Simulation summary

crystal  space group  case  method  mean atomic volume [Å3/atom]  experiment
cubic palladium monotelluride (PdTe)  Fm-3m  -  PET-OMat-S (machine-learned potential)  22  PdTe (P63/mmc): volume = 21.17 Å³/atom (diffraction)
monoclinic Ag₂N₂C₂SO  Pm  -  rev-vdW-DF2  17  -
rhombohedral HgGa₄As₄Se  R3m  -  DFT-r2SCAN  24  -
triclinic ordered Ba₂SiN₂BrI₀.₅Cl₀.₅  P1  -  MACE-MPA-0 (machine-learned potential)  29  -
tetragonal CuNiPt₆  I4/mmm  -  MACE-MPA-0 (machine-learned potential)  15  -
Ga2AlAs3  Cmc21  -1% uniaxial strain along [100]  GFN1-xTB (tight binding)  23  -
tetragonal BaCaP  P4/nmm  -  DFT-r2SCAN  30  -
orthorhombic aluminum oxybromide (AlOBr)  Pmmn  -  r2SCAN+rVV10+SOC  16  -
Co3Si  P63/mmc  +3% uniaxial strain along [0001]  BEEF-vdW  11  -
1T-palladium diselenide  -  -  DFT-PBEsol  19  PdSe2 (Pbca): volume = 21.20 Å³/atom (diffraction)
tetragonal Sb₂InSn  P4/mmm  under biaxial strain of -3% in the (001) plane  optB88-vdW  29  -
trigonal Hf₃TaAl₂C₂  P-3m1  -  PET-MAD-S 1.6 (machine-learned potential)  16  -
Ti2CoCu  P4/mmm  -  optB88-vdW  14  -
orthorhombic ordered BaHf₀.₅Zr₀.₅F₆  C222  -  DFT-r2SCAN  15  -
hexagonal NbCo₃Ge₂  P6₃/mmc  -  DFT-PBEsol  12  -
rhombohedral PdNi₂Ge₄  R-3m  -  DFT-PBEsol  15  -
trigonal Ga₆NP₄As  P3m1  under 2.5 GPa  PET-MAD-S 1.6 (machine-learned potential)  19  -
tetragonal HfZr₄Ag  P4/mmm  -  PET-OMat-S (machine-learned potential)  22  -
trigonal ordered Mg₀.₅Zn₀.₅S₀.₈₇₅Se₀.₁₂₅  P3m1  -  DFT-HSE06  22  -
rhombohedral CoCuAl₁₂  R-3  -  DFT-r2SCAN  15  -
rhombohedral ordered In₀.₂₅Ga₀.₂₅Al₀.₅P  R3m  -  DFT-r2SCAN  22  -
Nb2Mo5  C2/m  +1.5% biaxial strain in the (001) plane  DFT-HSE06  16  -
delta-AuSn  -  under biaxial strain of -1% in the (0001) plane  DFT-r2SCAN  23  unstrained AuSn (P63/mmc): volume = 22.35 Å³/atom (diffraction)
hexagonal Pt₂Si₃  P6₃/mmc  -  PET-OMat-S (machine-learned potential)  16  -